According to HSE06, HfAl$_{2}$PbSe$_{6}$ (R$\bar{3}$, #148) (remark: doubtful) has an electron effective mass of 0.60 m_0. According to CHGNet 0.3.0+D3(BJ) (machine-learned potential), ordered Sc$_{0.6}$Al$_{0.4}$N (R$\bar{3}$m, #166) has a lowest optical phonon frequency at Γ (imaginary shown as negative) of 100.7 cm-1. At the r2SCAN level, Ba$_{4}$N$_{2}$HI (R$\bar{3}$m, #166) (+2.25% uniaxial deformation along [0001]) (remark: without LO-TO splitting) shows a highest-frequency Γ mode without LO–TO splitting of 689 cm-1. According to PBEsol, TiZr$_{2}$C (P$\bar{6}$m2, #187) has a lowest optical phonon frequency at Γ (imaginary shown as negative) of 33.91 cm-1. According to optB88-vdW, Mg$_{2}$CaS$_{3}$ (P$\bar{3}$m1, #164) has a volume of 20 Å3/atom. At the HSE06 level, CuAg2SnTe4 (I-42m) shows a near-Fermi-level density of states (DOS, window half-width ≈ 0.2 eV) of 0.429 states/eV per atom. At the SevenNet-0 (machine-learned potential) level, ordered In$_{0.75}$Ga$_{0.25}$As$_{0.75}$Sb$_{0.25}$ (Cm, #8) shows a Debye temperature from elastic constants of 189.8 K. According to BEEF-vdW, Ni$_{4}$LaGe (Cmmm, #65) has a volume of 15 Å3/atom. At the AK13 level, In2AlGaO6 (Cm) shows a mean electronic dielectric constant ε$_{∞}$ of 3.310 and a direction-averaged n(0) of 1.819. According to MACE-MPA-0 (machine-learned potential), AuLiZn$_{6}$Pt$_{4}$ (I4/mmm, #139) has a formation enthalpy of -0.5 eV per atom. At the vdW-DF-C09 level, indium(I) sulfide (Cmcm, #63) shows a lowest optical phonon frequency at Γ (imaginary shown as negative) of 37.92 cm-1. According to r2SCAN+D3(BJ), LuScTe2BrCl (Pmm2) (+3% biaxial strain in the (001) plane, other dimensions held) has a lowest optical phonon frequency at Γ (imaginary shown as negative) of 52.38 cm-1. At the PET-MAD-S 1.6 (machine-learned potential) level, TaV3C4 (Pm-3m) shows a bulk modulus B$_{0}$ of 248 GPa. At the PBEsol+SOC level, ω-zirconium (P6/mmm, #191) shows a calculated band gap of 0.0 eV. In experiments on it, the band gap is 0 eV (ω, a metal, no gap). At the HSE06 level, CaHOF (R3m) (-0.8% biaxial strain in the (0001) plane) shows a volume of 14 Å3/atom. At the HSE06 level, ScY$_{2}$CuN (P4/mmm, #123) shows a near-Fermi-level density of states (DOS, window half-width ≈ 0.2 eV) of 0.333 states/eV per atom. According to PBEsol, Cd2HgSe3 (Cc) (-1.5% biaxial strain in the (001) plane) has a lowest optical phonon frequency at Γ (imaginary shown as negative) of 24.22 cm-1. At the r2SCAN level, ordered Hf$_{0.25}$Ti$_{0.75}$N (I4/mmm, #139) shows a volume of 10 Å3/atom. At the HSE06 level, Mg2Zn3S3Te2 (R3m) (-1% uniaxial strain along [1-100]) shows an average lateral strain of 0.304 %. At the r2SCAN+D3(BJ)-ATM level, Rb2HgGeSe4 (I-42m) shows a volume of 29 Å3/atom. According to vdW-DF2, InAg$_{3}$Sr$_{2}$ (Cm, #8) (P = 2 GPa) has a volume of 28 Å3/atom. According to PBEsol+DMFT, B2 RuTi (Pm$\bar{3}$m, #221) (-3% uniaxial deformation along [111]) has a largest local d moment surviving at long times in the paramagnet of 0.064 Bohr magnetons, a maximum short-time (τ = 0) d-shell moment of 1.557 Bohr magnetons and a quasiparticle mass enhancement 1/Z of 1.114. At the PBEsol level, Co$_{3}$WTi$_{4}$ (P4/mmm, #123) shows a near-Fermi-level density of states (DOS, window half-width ≈ 0.2 eV) of 0.949 states/eV per atom, a Hill shear modulus of 59.88 GPa, a VRH-averaged elastic modulus E of 163.0 GPa, an elastic stiffness coefficient c$_{11}$ of 264.7 GPa, an elastic stiffness coefficient c$_{12}$ of 196.7 GPa and an elastic stiffness coefficient c$_{13}$ of 129.5 GPa. At the BEEF-vdW level, Cd$_{2}$PbSnSeTe$_{3}$ (Pm, #6) shows a volume of 36 Å3/atom. At the DD-r2SCANH level, ordered Mg$_{0.75}$Cd$_{0.25}$Te (P$\bar{4}$3m, #215) (under uniaxial strain of -1.5% in the [111] direction, other dimensions fixed) shows a calculated band gap of 3.2 eV. Measurements on Mg0.75Cd0.25Te (alloy, F-43m) find a band gap of 2.8 eV (film). According to r2SCAN, Ir2Ni (P-3m1) (-2% uniaxial strain along [11-20]) has an a of 2.679 Å, a unit-cell parameter c of 6.380 Å, a density of 18.80 g/cm³, an average distance from each atom to its closest neighbor of 2.577 Å, a shortest Ni–neighbor distance in the first coordination shell of 2.577 Å and a distance from Ni to its farthest first-shell neighbor of 2.679 Å. At the rVV10 level, wolframite-type magnesium molybdate shows an electron effective mass of 1.71 m_0. At the LDA level, perovskite potassium magnesium fluoride (Pm$\bar{3}$m, #221) (sheared by +3.38% between the [001] and [110] axes) shows an E(ε) − E(0) of 2.113 meV/atom and a shearing stress (τ) of 1.658 GPa. According to r2SCAN, ordered Mo$_{0.75}$W$_{0.25}$O$_{3}$ (Cm, #8) (biaxial ε$_{∥}$ = -1.2%, (001) plane) has a lowest optical phonon frequency at Γ (imaginary shown as negative) of -90.07 cm-1. According to ωB97X, Cd$_{2}$YSbO$_{6}$ (R3, #146) (sheared by +0.75% between the [0001] and [11$\bar{2}$0] axes) has a calculated band gap of 8.5 eV. At the r2SCAN+rVV10 level, CoTiS$_{2}$ (P$\bar{3}$1m, #162) shows a volume of 15 Å3/atom. At the r2SCAN level, Cu$_{2}$RhTi (I4/mmm, #139) (remark: doubtful: differences from other cells or methods may come from unequal k-meshes, smearings or other settings; without LO-TO splitting) shows a highest-frequency Γ mode without LO–TO splitting of 259 cm-1.